According to r2SCAN, Ag2NbO6Ta (R3, no. 146) has a total (electronic + ionic) dielectric constant of 84.0. As measured, AgTa0.5Nb0.5O3 (alloy, Pbcm) has a static permittivity of 410 (295 K, microwave dielectric measurement). According to HSE06, GaLa3O6 (Cmc2_1, no. 36) has a total (electronic + ionic) dielectric constant of 17.2. At the r2SCAN level, CsZnNbTe4 (I-4) shows a total (electronic + ionic) dielectric constant of 9.9. At the r2SCAN+rVV10 level, B23Bi8GaS48 (P1, no. 1) shows a total (electronic + ionic) dielectric constant of 8.5. At the HSE06 level, BiB2O4F (P32) shows a total (electronic + ionic) dielectric constant of 13.3. According to r2SCAN, hexagonal sodium phosphide has a total (electronic + ionic) dielectric constant of 12.4. According to r2SCAN, BiF6Xe2Y (Fm-3m, no. 225) has a total (electronic + ionic) dielectric constant of 15.3. According to r2SCAN, NaMgCoH6 (F-43m) has a total (electronic + ionic) dielectric constant of 8.9. According to r2SCAN, ScBrF2 (P4/mmm) has a total (electronic + ionic) dielectric constant of 13.6. At the PBEsol level, Ba5O4(O2) (Cm) shows a total (electronic + ionic) dielectric constant of 31.1. According to r2SCAN, InO(OH) (Pmn21) has a total (electronic + ionic) dielectric constant of 10.3. At the r2SCAN level, disodium tellurite (Cc, no. 9) shows a total (electronic + ionic) dielectric constant of 7.9. According to r2SCAN, Be2Br6Sr (C2/m, no. 12) has a total (electronic + ionic) dielectric constant of 7.2. According to r2SCAN+D4, NbO5Ta (Cc, no. 9) has a total (electronic + ionic) dielectric constant of 33.4. At the r2SCAN+rVV10 level, BrIPdTe (P-1, no. 2) shows a total (electronic + ionic) dielectric constant of 26.9. According to r2SCAN+rVV10, F5K5O6Ti3 (P2_1, no. 4) has a total (electronic + ionic) dielectric constant of 29.6. According to r2SCAN, caesium lithium tungstate (Cc, no. 9) has a total (electronic + ionic) dielectric constant of 5.5. According to r2SCAN+rVV10, sodium hexafluoroarsenate (Pn-3, no. 201) has a total (electronic + ionic) dielectric constant of 3.3. At the r2SCAN level, H3O9P3Sc2 (P6_3/m, no. 176) shows a total (electronic + ionic) dielectric constant of 5.8. According to r2SCAN+rVV10, Ag2GaBSe4 (I-4) has a total (electronic + ionic) dielectric constant of 10.6. At the r2SCAN level, famatinite-type InGa3P4 (I-42m) shows a total (electronic + ionic) dielectric constant of 11.9. At the r2SCAN+rVV10 level, BaGeP2Se6 (P2_1, no. 4) shows a total (electronic + ionic) dielectric constant of 12.0. At the r2SCAN+rVV10 level, beryllium metaphosphate (Cc, no. 9) shows a total (electronic + ionic) dielectric constant of 3.7. According to r2SCAN, CaLaNSe (R3m, no. 160) has a total (electronic + ionic) dielectric constant of 23.0.